{"compound": "Zr2BN", "space_group": "Cmcm", "system": "(010) surface", "method": "r2SCAN", "surface energy γ [J m-2]": 1.53}
{"compound": "Li2O", "space_group": "#136", "method": "r2SCAN", "crystallographic density Dx [g/cm^3]": 1.77, "energy above the convex hull of competing phases [meV/atom]": 73, "E_coh per atom [eV atom⁻¹]": 3.91, "experiment": "Li2O (CaF2 type, Fm-3m): density = 2.013 g/cm³; Li2O (Fm-3m): cohesive energy = 1168 kJ/mol (atomization energy of the solid, per formula unit)"}
{"compound": "DyCu2Si2", "space_group": "#139", "method": "r2SCAN", "rigidity modulus [GPa]": 80, "E [GPa]": 199}
{"compound": "Y3SbTe2", "space_group": "Immm", "system": "start: r²SCAN", "method": "G0W0 from r²SCAN", "hot-electron lifetime at 2 eV (G0W0) [fs]": 3.8, "λ_IMFP of electrons at an energy of 2 eV (G0W0) [nm]": 1.5, "G0W0 quasiparticle lifetime of holes 2 eV below the Fermi level [fs]": 15.0, "hot-hole inelastic mean free path λh at 2 eV from one-shot GW [nm]": 5.4, "λ_IMFP of electrons at an energy of 5 eV (G0W0) [nm]": 0.7}
{"compound": "MgHg3As16", "space_group": "P1", "system": "temperature: 600, bands: hse06, carriers: electrons, doping: 19", "method": "AMSET without the carriers' screening of phonons (r²SCAN's bands fitted to HSE06's, with spin-orbit coupling)", "μe (AMSET, 600 K) [cm² V⁻¹ s⁻¹]": 44, "μe (AMSET, 600 K, second-best axis) [cm² V⁻¹ s⁻¹]": 42, "fraction of electron scattering due to polar phonons in the pure crystal at 600 K [%]": 94, "inverse electron lifetime due to polar phonons in the impurity-free crystal at 600 K [per ps]": 73.4, "μn from AMSET at 600 K and 10¹⁹ electrons/cm³ [cm² V⁻¹ s⁻¹]": 38, "σ (AMSET, ne = 10¹⁹ cm⁻³, T = 600 K) [S/cm]": 61}
{"compound": "BiAu2SbTe2", "space_group": "#9", "system": "temperature: 300", "method": "Boltzmann equation in PET-MAD, on a structure that the potential relaxed and DFT didn't", "κC/(κP + κC) at 300 K (phonon BTE, ML potential) [%]": 7.19, "four-phonon scattering fraction for heat-carrying phonons at 300 K (BTE, MLIP) [%]": 14.0, "κ-weighted median phonon MFP (MLIP, BTE, 300 K) [nm]": 20.6, "lattice thermal conductivity κa at 300 K (Boltzmann transport, ML potential) [W m⁻¹ K⁻¹]": 1.13, "MLIP-BTE κl ∥ b at 300 K [W m⁻¹ K⁻¹]": 0.62, "c-axis lattice thermal conductivity at 300 K from the Boltzmann transport equation with a machine-learned potential [W m⁻¹ K⁻¹]": 1.09}
{"compound": "SmCuO3", "space_group": "#62", "method": "r²SCAN+U with independent particles and r²SCAN+U's gap", "spread in the absorption edge across light polarizations [eV]": 0.13, "IPA optical dielectric constant": 9.71, "absorption coefficient at 589 nm [per μm]": 26.50, "theoretical maximum solar cell efficiency for a film 50 nm thick [%]": 7.4}
{"compound": "Y6OsTe2", "space_group": "#189", "method": "r²SCAN+rVV10", "V/N [Å3/atom]": 26.8}
{"compound": "NbS", "space_group": "#187", "method": "r²SCAN, from the Fermi surface", "mean plasma frequency [eV]": 6.09}
{"compound": "NaLaSn2(P2S6)2", "space_group": "#1", "method": "at 0 K, r²SCAN", "maximum clamped Pockels coefficient r^S [pm/V]": 23.04, "maximum clamped electro-optic figure of merit n³r [pm/V]": 355.7, "max. n³r^S/ε (ε parallel to the field) [pm/V]": 14.00}
{"compound": "BaCa4Se5", "space_group": "#166", "system": "temperature: 300, bands: hse06, carriers: holes, doping: 19", "method": "strained cells' stresses (r²SCAN+rVV10)", "longitudinal modulus used as AMSET input [GPa]": 94}
{"compound": "LaSb3Te7Se2", "space_group": "C2221", "method": "an independent-particle absorption spectrum (r²SCAN, shifted to HSE06's gap)", "remark": "by direct transitions alone, 0.12 eV above the indirect gap", "photon energy at α = 1 × 10⁴ cm⁻¹ [eV]": 1.37}
{"compound": "Ti3MnB8", "space_group": "#191", "method": "r²SCAN, quasi-harmonic to first order", "r²SCAN orientation-averaged coefficient of linear thermal expansion at 300 K [ppm/°C]": 5.8, "r²SCAN mean coefficient of linear thermal expansion (CLTE) between 300 and 1000 K [ppm/°C]": 7.9, "average Grüneisen parameter at 300 K (r2SCAN)": 1.37, "(∂P/∂T)_V at 300 K (r2SCAN) [MPa/K]": 4.07}
{"compound": "Tl2Pb2Zr2TaNbO12", "space_group": "#6", "method": "r2SCAN", "crystallographic density Dx [g/cm^3]": 8.75, "energy above the convex hull of competing phases [meV/atom]": 28, "E_coh per atom [eV atom⁻¹]": 6.04}
{"compound": "GeSiBr", "space_group": "#164", "method": "HSE06", "calculated smallest valence-to-conduction band separation at the same k-point [eV]": 1.63, "calculated SOC-corrected band gap [eV]": 1.54}
{"compound": "Li2MgGa", "space_group": "P4/nmm", "method": "r2SCAN", "rigidity modulus [GPa]": 30, "E [GPa]": 70}
{"compound": "Cs2InPO4", "space_group": "#198", "method": "HSE06", "calculated smallest valence-to-conduction band separation at the same k-point [eV]": 4.03, "calculated SOC-corrected band gap [eV]": 4.01, "crystallographic density Dx [g/cm^3]": 4.47, "energy above the convex hull of competing phases [meV/atom]": 105}
{"compound": "TiSnF6", "space_group": "#4", "method": "a learned potential, harmonic, on a structure that the potential relaxed and DFT didn't", "lowest zone-center optical phonon frequency (MLIP, imaginary shown as negative) [cm⁻¹]": 13, "ω_max(Γ) (MLIP, no LO-TO splitting) [cm⁻¹]": 714, "lowest phonon frequency at cell-doubling wavevectors from a machine-learning potential (negative if imaginary) [cm⁻¹]": 27, "most negative phonon frequency (MLIP, 0 if no imaginary modes) [cm⁻¹]": 0, "maximum phonon frequency (machine-learning potential) [cm⁻¹]": 757, "first moment of the normalised phonon DOS from a machine-learned potential [cm⁻¹]": 276}
{"compound": "Os8Al4Ge3Si6", "space_group": "#9", "system": "(001) facet", "method": "r2SCAN", "remark": "may be polar", "surface energy γ [J m-2]": 1.94}
{"compound": "SrSi2", "space_group": "P-3m1", "method": "r²SCAN+rVV10", "ΔHf [eV atom⁻¹]": -0.44, "experiment": "SrSi2 (I41/amd): formation enthalpy = -120.9 kJ/mol (298 K, Knudsen effusion mass spectrometry and weight loss)"}
{"compound": "Hf3TaV3C3Cl8", "space_group": "P3m1", "method": "r2SCAN", "rigidity modulus [GPa]": 20, "E [GPa]": 49}
{"compound": "Y3Ag2AuTe6", "space_group": "#157", "system": "temperature: 900, bands: hse06, carriers: holes, doping: 19", "method": "strained cells' stresses (r²SCAN)", "longitudinal modulus used as AMSET input [GPa]": 68}
{"compound": "ScTc2", "space_group": "#227", "system": "spin-orbit: if heavy", "method": "isotropic Eliashberg theory in r²SCAN", "superconducting critical temperature Tc from the isotropic Eliashberg equations [K]": 13.1, "experiment": "ScTc2 (P63/mmc): superconducting temperature = 10.9 K"}
{"compound": "Y4RuGe8", "space_group": "P-1", "method": "r2SCAN", "ΔHf [eV atom⁻¹]": -0.74}